First-principles data

## GaAlO3 (Cm), +1.2% shear strain between [001] and [010]
DFT-LDA results
m_h* (harmonic average over directions): 3.598 mₑ

## Fe2Mo (P63/mmc), +3% biaxial strain in the (10-10) plane, other dimensions held
DFT (PBEsol) results
remark: doubtful
magnetic moment per atom: 0.39 Bohr magnetons per atom

## trigonal Ga5InP6 (P3m1)
r²SCAN0 results
calculated band gap: 2.87 eV

## tetragonal BaLi4N2 (I41/amd)
PBE+D3(BJ) results
m_h* (harmonic average over directions): 2.005 mₑ

## CuPbSTe (R3m)
DFT-LDA results
remark: without LO-TO splitting
top zone-centre optical mode: 334 cm-1

## orthorhombic Ag2GeNiO4 (Pmm2)
PBE+U results
magnetic moment per atom: 0.17 Bohr magnetons per atom

## fluorite-type CoSi2 (Fm-3m), at 12 GPa
PW91 results
lowest zone-center optical phonon frequency (negative if imaginary): 359.8 cm-1

## tetragonal AlB2Sb3 (I-4m2)
PET-OMat-S (machine-learned potential) results
G_H: 32.91 GPa
VRH Young's modulus: 85.87 GPa
single-crystal elastic constant C11: 130.2 GPa
single-crystal elastic constant C12: 32.34 GPa
single-crystal elastic constant C13: 53.57 GPa
single-crystal elastic constant C33: 120.2 GPa

## hexagonal C2HfSi (P63mc)
DFT (PBE) results
conduction-band effective mass: 0.32 mₑ

## tetragonal ordered PbZr0.5Ti0.5O3 (P4mm)
DFT (PBE) results
ΔH_f: -2.40 eV per atom

## tetragonal ordered Sn0.5Ge0.5Se0.75Te0.25 (P4/mmm), at 0.5 GPa
WC results
cell volume per atom: 25.0 Å³/atom

## InGaTe2 (I222), -1.5% biaxial strain in the (001) plane
DFT (PBE) results
calculated band gap: 0.00 eV

## tetragonal CoFe3 (P4/mmm)
EAM (force field) results
cell volume per atom: 11.5 Å³/atom

## monoclinic Se (C2/m)
r²SCAN+D3(BJ) results
cell volume per atom: 22.4 Å³/atom
experimental value: Se (P21/c): volume = 30.13 Å³/atom (diffraction)

## monoclinic BrGeI2Rb (Cm), +3.6% uniaxial strain along [001], other dimensions held
PET-OMat-S (machine-learned potential) results
remark: without LO-TO splitting
top zone-centre optical mode: 187 cm-1

## HfSe4W, nanosheet
HSE06 hybrid DFT results
calculated band gap: 0.00 eV

## CrTaNb4N6 (P3m1), on the lattice of TiTaNb4N6
DFT (PBE) results
magnetic moment per atom: 0.06 Bohr magnetons per atom

## monoclinic O6Si2Ti (C2), -1.2% uniaxial strain along [010]
DFT (PBE) results
a-axis length: 9.490 Å
cell parameter along the b axis: 4.997 Å
c: 5.766 Å
density ρ: 2.430 g/cc
mean NN distance: 1.653 Å
shortest bond length from Si to its first coordination sphere: 1.632 Å

## orthorhombic O2Zr (Pbcn)
DFT (PBEsol) results
cell volume per atom: 12.2 Å³/atom
experimental value: O2Zr (P21/c): volume = 11.72 Å³/atom (diffraction)

## TiSiN (I41md), -0.8% biaxial strain in the (001) plane
MACE-MPA-0 (machine-learned potential) results
energy relative to the unstrained structure: 0.934 meV/atom
average in-plane stress (tensile positive): -1.683 GPa

## tetragonal AgIn2KSe4 (I-4), at 8 GPa
HSEsol results
remark: doubtful: the step to a band edge, which was taken from another method's bands, may not hold here
calculated band gap: 0.00 eV

## trigonal O8Si3Ti (P3m1), +4.5% biaxial strain in the (10-10) plane
DFT-LDA results
m_h* (harmonic average over directions): 1.379 mₑ

## hexagonal Al2BrN (P-6m2), on the lattice of Ga2NBr
r2SCAN meta-GGA results
density of states N(E) averaged over approximately E_F ± 0.2 eV: 0.077 states/eV per atom

## TaTiN (P4/nmm)
DFT (PBE) results
density of states N(E) averaged over approximately E_F ± 0.2 eV: 0.967 states/eV per atom

## AgBP2S6, nanosheet, -1.5% biaxial strain in its plane
PBE0@PBE results
electron affinity χ: 3.68 eV

## orthorhombic Ba2O9SrTi3 (Cmmm), +1.2% uniaxial strain along [100]
MACE-MPA-0 (machine-learned potential) results
energy relative to the unstrained structure: 1.525 meV/atom
uniaxial stress σ (positive in tension): 3.151 GPa

## orthorhombic FeO4Ta (F222)
DFT (PBEsol) results
density ρ: 6.823 g/cc
mean NN distance: 1.968 Å
a-axis length: 5.434 Å
cell parameter along the b axis: 5.435 Å
c: 9.914 Å
average distance from the Ta site to its 6 nearest neighbors: 1.972 Å

## tetragonal BrI2PbRb (P4/mmm)
DFT-LDA results
m_h* (harmonic average over directions): 0.112 mₑ

## rhombohedral Al4C3 (R-3m), +1.6% biaxial strain in the (0001) plane
PBE+D3 results
m_h* (harmonic average over directions): 0.764 mₑ
energy relative to the unstrained structure: 7.682 meV/atom
average in-plane stress (tensile positive): 6.525 GPa

## orthorhombic ordered Pb2Si0.5Ge2.5 (Imm2)
PET-OMAD-S (machine-learned potential) results
bulk elastic modulus: 45 GPa

## monoclinic ordered Ga0.25Al0.75P0.5As0.5 (Pm)
DFT (PBE) results
a-axis length: 5.609 Å
cell parameter along the b axis: 3.975 Å
c: 7.955 Å
density ρ: 3.393 g/cc
mean NN distance: 2.405 Å
conventional-cell β: 90.03 degrees

## orthorhombic O8SiTiZr2 (Pmm2)
DFT (PBE) results
remark: doubtful
m_h* (harmonic average over directions): 1.887 mₑ